{"compound": "Zn2STe", "space_group": "P3m1", "system": "+3% uniaxial strain along [0001], other dimensions held", "method": "LDA", "strain energy per atom [meV per atom]": 7.960, "uniaxial stress σ (positive in tension) [GPa]": 3.584}
{"compound": "ZnSrC₂O₆", "space_group": "R-3, rhombohedral", "system": "+0.75% (10-10) biaxial strain", "method": "r2SCAN", "strain energy per atom [meV per atom]": 0.510, "direction-averaged in-plane stress σip (positive for tension) [GPa]": 0.939}
{"compound": "Bi₂Li₄RbCs", "space_group": "Pmm2, orthorhombic", "method": "r2SCAN", "cell volume per atom [Å^3/atom]": 32.7}
{"compound": "WVNb", "space_group": "P3m1, trigonal", "method": "LAK", "cell volume per atom [Å^3/atom]": 16.4}
{"compound": "CaSnO3", "space_group": "R-3", "system": "-2% biaxial strain in the (0001) plane", "method": "rMGGAC", "remark": "doubtful: the run may have ended in a false, metastable or unconverged electronic or spin state", "computed energy band gap [eV]": 4.38, "experimental value": "unstrained CaSnO3 (R-3): band gap 4.4 eV (powder, optical absorption)"}
{"compound": "AlMgIr₂", "space_group": "P4/mmm, tetragonal", "method": "r2SCAN", "theoretical density [g/cm3]": 12.91, "mean nearest-neighbour (NN) spacing [angstrom]": 2.606, "unit-cell parameter a [angstrom]": 3.023, "unit-cell edge length c [angstrom]": 6.128, "mean Mg-site bond distance (CN = 8) [angstrom]": 2.681}
{"compound": "8H-ZnS", "system": "-1.2% (10-10) biaxial strain", "method": "r2SCAN", "cell volume per atom [Å^3/atom]": 19.3, "experimental value": "unstrained ZnS (8-layer polytype, P63mc): volume 19.71 Å³/atom (diffraction)"}
{"compound": "Al3B2As5", "space_group": "Imm2", "system": "+3% biaxial strain in the (100) plane, other dimensions held", "method": "HSE06", "softest optical mode frequency at q = 0 (negative if unstable) [cm-1]": 85.08}
{"compound": "Cu₃PSe₄", "space_group": "P-43m, cubic", "method": "LDA", "cell volume per atom [Å^3/atom]": 19.6, "experimental value": "Cu3PSe4 (Pmn21): volume 20.45 Å³/atom (diffraction)"}
{"compound": "Y₄Te₃S₄", "space_group": "C2/m, monoclinic", "method": "LDA", "cell volume per atom [Å^3/atom]": 25.8}
{"compound": "In₂Si₂O₇", "space_group": "C2/m, monoclinic", "system": "under uniaxial strain of -1% in the [001] direction", "method": "HSE06", "unit-cell parameter a [angstrom]": 6.651, "b [angstrom]": 8.678, "unit-cell edge length c [angstrom]": 4.668, "theoretical density [g/cm3]": 5.030, "mean nearest-neighbour (NN) spacing [angstrom]": 1.713, "shortest O nearest-neighbour distance [angstrom]": 1.609, "experimental value": "In2Si2O7 (C2/m): a = 6.626, b = 8.604, c = 4.707 Å (single crystal, 300 K, single-crystal X-ray diffraction, on the paper's own axes); unstrained In2Si2O7 (C2/m): density 5112 kg/m³"}
{"compound": "AuSi", "space_group": "Immm, orthorhombic", "method": "AM05", "heat of formation [eV atom⁻¹]": 0.06}
{"compound": "Nb2WMo", "space_group": "P4mm", "method": "PET-MAD-S 1.6 (machine-learned potential)", "G_Hill [GPa]": 59.31, "modulus of elasticity (Hill average) [GPa]": 157.7, "elastic tensor component C11 [GPa]": 258.8, "elastic tensor component C12 [GPa]": 105.6, "elastic tensor component C13 [GPa]": 108.3, "elastic tensor component C33 [GPa]": 229.3}
{"compound": "HfCa₆O₈", "space_group": "Fm-3m, cubic", "method": "HSE06", "remark": "without LO-TO splitting", "highest phonon wavenumber at q = 0 (without LO–TO splitting) [cm-1]": 625}
{"compound": "NiGe", "space_group": "Pmmn, orthorhombic", "system": "lattice parameters set to NiSi values", "method": "HSE06", "computed energy band gap [eV]": 0.00}
{"compound": "Au₂Pt₄CdMg₅", "space_group": "I4/mmm, tetragonal", "method": "r2SCAN+SOC", "cell volume per atom [Å^3/atom]": 16.3}
{"compound": "TiNa₂TeO₆", "space_group": "R3, rhombohedral", "system": "under biaxial strain of -2.4% in the (0001) plane, other dimensions fixed", "method": "HSE06", "remark": "without LO-TO splitting", "highest phonon wavenumber at q = 0 (without LO–TO splitting) [cm-1]": 754}
{"compound": "AlPdSb", "space_group": "F-43m, cubic", "method": "LDA", "remark": "without LO-TO splitting", "highest phonon wavenumber at q = 0 (without LO–TO splitting) [cm-1]": 211}
{"compound": "SrBa₃H₄N₄", "space_group": "Imm2, orthorhombic", "method": "PBEsol", "longitudinal acoustic velocity (polycrystalline average) [km s⁻¹]": 3.668, "transverse elastic wave velocity in the polycrystal [km s⁻¹]": 1.811, "Debye temperature (elastic) [K]": 235.8}
{"compound": "Cu₂LiNaS₂", "space_group": "Imm2, orthorhombic", "method": "r2SCAN+D3(BJ)", "heat of formation [eV atom⁻¹]": -0.83}
{"compound": "In₄P₂AsSb", "space_group": "P-42m, tetragonal", "method": "r2SCAN", "elastic tensor component C33 [GPa]": 84.55, "elastic tensor component C44 [GPa]": 37.47, "polycrystalline Poisson's ratio ν (Hill average)": 0.286, "calculated Vickers hardness (empirical relation) [GPa]": 4.389, "longitudinal acoustic velocity (polycrystalline average) [km s⁻¹]": 4.316, "transverse elastic wave velocity in the polycrystal [km s⁻¹]": 2.364}
{"compound": "Mg8SeSTe6", "space_group": "Pm", "system": "+2% uniaxial strain along [010]", "method": "HSE06", "unit-cell parameter a [angstrom]": 7.197, "b [angstrom]": 9.105, "unit-cell edge length c [angstrom]": 7.654, "theoretical density [g/cm3]": 3.546, "mean nearest-neighbour (NN) spacing [angstrom]": 2.632, "shortest Se nearest-neighbour distance [angstrom]": 2.585}
{"compound": "wurtzite GaN", "space_group": "P6₃mc, hexagonal", "system": "under uniaxial strain of -1.2% in the [1-100] direction", "method": "Tersoff (force field)", "cell volume per atom [Å^3/atom]": 11.3, "experimental value": "unstrained GaN (P63mc): volume 11.52 Å³/atom (diffraction)"}
{"compound": "Zr3Si3N8", "space_group": "R-3m", "method": "PBE0", "B0 [GPa]": 246}
{"compound": "ZnPdRhCd", "space_group": "F-43m, cubic", "method": "HSE06", "cell volume per atom [Å^3/atom]": 15.2}
{"compound": "In₂B₂P₃Sb", "space_group": "R3m, rhombohedral", "method": "SCAN", "density of states N(E) averaged over approximately EF ± 0.2 eV [states/eV per atom]": 0.024}
{"compound": "Zr₃HfCl₈", "space_group": "R3m, rhombohedral", "method": "LDA", "remark": "doubtful: it includes the strain energy of another functional's geometry", "heat of formation [eV atom⁻¹]": -1.96}
{"compound": "La3As2Bi", "space_group": "P-3m1", "method": "HSE06", "heat of formation [eV atom⁻¹]": -1.63}
{"compound": "Zn₃Hg₃Mg₂Te₈", "space_group": "P3m1, trigonal", "method": "PET-OMAD-S+D3(BJ) (machine-learned potential)", "cell volume per atom [Å^3/atom]": 30.6}
{"compound": "Sr₃S₂Se", "space_group": "P-3m1, trigonal", "method": "WC", "cell volume per atom [Å^3/atom]": 27.7}
{"compound": "ThNBr", "space_group": "P4/nmm, tetragonal", "system": "-1% (001) biaxial strain", "method": "PET-OMat-S (machine-learned potential)", "remark": "doubtful: it relaxed to a cell whose proportions differ from the given one's by over 8%", "softest optical mode frequency at q = 0 (negative if unstable) [cm-1]": 63.22}
{"compound": "Sn₂Ru", "space_group": "I4/mcm, tetragonal", "system": "under biaxial strain of +1.6% in the (100) plane, other dimensions fixed", "method": "r2SCAN", "remark": "without LO-TO splitting", "highest phonon wavenumber at q = 0 (without LO–TO splitting) [cm-1]": 210}